At the DFT (PBEsol) level, TaMoO₄ in P2₁/c shows a V/N of 11.3 Å3/atom. At the PET-OMat-S (machine-learned potential) level, Cd₅S₂Se₂Te in I4̄m2 (uniaxial strain ∥ [001]: -1.5%) shows a V/N of 29.4 Å3/atom. According to DFT (LDA), AlBAs2 in Amm2 has a V/N of 17.4 Å3/atom. According to DFT (PBEsol), InGaO₃ in R3̄ (biaxially strained by +0.5% in the (0001) plane) has a V/N of 11.3 Å3/atom. When unstrained InGaO3 (P63/mmc) is measured, the volume is 11.42 Å³/atom (diffraction). According to DFT (PBEsol), IrO2 in P42/mnm (-1.5% uniaxial strain along [001]) has a V/N of 10.4 Å3/atom. When unstrained IrO2 (P42/mnm) is measured, the volume is 10.68 Å³/atom (diffraction). At the DFT (PBEsol) level, Mg2TlAlCl8 in Cmmm shows a V/N of 25.7 Å3/atom. At the PBE+D3(BJ) level, thortveitite-type In₂Ge₂O₇ (uniaxial strain ∥ [001]: -0.5%) shows a V/N of 13.4 Å3/atom. In the lab, unstrained In2Ge2O7 (C2/m) shows a volume of 12.54 Å³/atom (diffraction). According to SevenNet-l3i5 (machine-learned potential), Cr₆RuCoN₂ in P4/mmm has a V/N of 10.7 Å3/atom. According to DFT (PBE), SnGe₃C₄ in C2/m has a V/N of 13.7 Å3/atom. At the DFT (PBE) level, Ca2Sc2CAs2 in P-6m2 shows a V/N of 23.5 Å3/atom. According to BLYP+D3, Sr2BrI3 in P3m1 has a V/N of 43.5 Å3/atom. According to rSCAN, wurtzite ZnSe in P6₃mc has a V/N of 22.6 Å3/atom. When it is measured, the volume is 22.39 Å³/atom (diffraction). At the PET-MAD-S 1.6 (machine-learned potential) level, PbMgCdSn₂S₅ in Fmm2 (ordered, space group I4mm, 0% unlike pairs) shows a V/N of 23.1 Å3/atom. At the DFT (PBEsol) level, GaAlNAs in Pmm2 shows a V/N of 16.0 Å3/atom. At the MS2 level, Heusler TaRu₂Al (at 15 gigapascals) shows a V/N of 13.7 Å3/atom. At the DFT (PBEsol) level, Cd₃SSeTe in P3m1 shows a V/N of 28.7 Å3/atom. At the DFT (r2SCAN) level, NaNbO3 in R3m (+0.75% biaxial strain in the (0001) plane) shows a V/N of 12.6 Å3/atom. Measurements on unstrained NaNbO3 (Pbcm) find a volume of 11.89 Å³/atom (diffraction). At the PET-OMAD-S (machine-learned potential) level, Cu2AuIn2 in P3m1 (-1% biaxial strain in the (10-10) plane) shows a V/N of 17.4 Å3/atom. According to DFT (PBEsol), Ba₃Mn₂O₈ in R3̄m (uniaxial strain ∥ [0001]: +1.5%) has a V/N of 15.2 Å3/atom. Measurements on unstrained Ba3Mn2O8 (R-3m) find a volume of 15.53 Å³/atom (295 K, diffraction). According to DFT (PBEsol), NbTi3C4 in Pmmm (-2.4% biaxial strain in the (001) plane) has a V/N of 9.9 Å3/atom. According to DFT (PBE), WNb₂C₃ in P3̄m1 has a V/N of 11.0 Å3/atom. At the DFT (PBEsol) level, MnFe₂ in Cmme shows a V/N of 10.7 Å3/atom. At the GFN1-xTB (tight binding) level, Ru9Rh in P-6m2 (+2.4% biaxial strain in the (0001) plane) shows a V/N of 14.6 Å3/atom. According to DFT (PBEsol), LaP₅ in P2₁/m (remark: doubtful: this method may have relaxed the cell to another structure than the given one) has a V/N of 19.8 Å3/atom.